DFT results

GdRu2Ge2 (space group I4/mmm) by DFT-PBEsol → density 9.591 g/cc, avg. NN distance r_NN 2.581 angstrom, unit-cell parameter a 4.212 angstrom, cell length c 9.850 angstrom, ⟨d⟩ from the Ru site to its 4 NNs 2.416 angstrom; vs experiment: a = 4.232, c = 9.88 Å (single crystal, 300 K, single-crystal X-ray diffraction)
orthorhombic B₄AlP₄As (space group Imm2) by DFT-PBEsol → density 3.333 g/cc, avg. NN distance r_NN 2.016 angstrom, unit-cell parameter a 3.270 angstrom, length of lattice vector b 3.336 angstrom, cell length c 24.58 angstrom, ⟨d⟩ from the B site to its 4 NNs 1.996 angstrom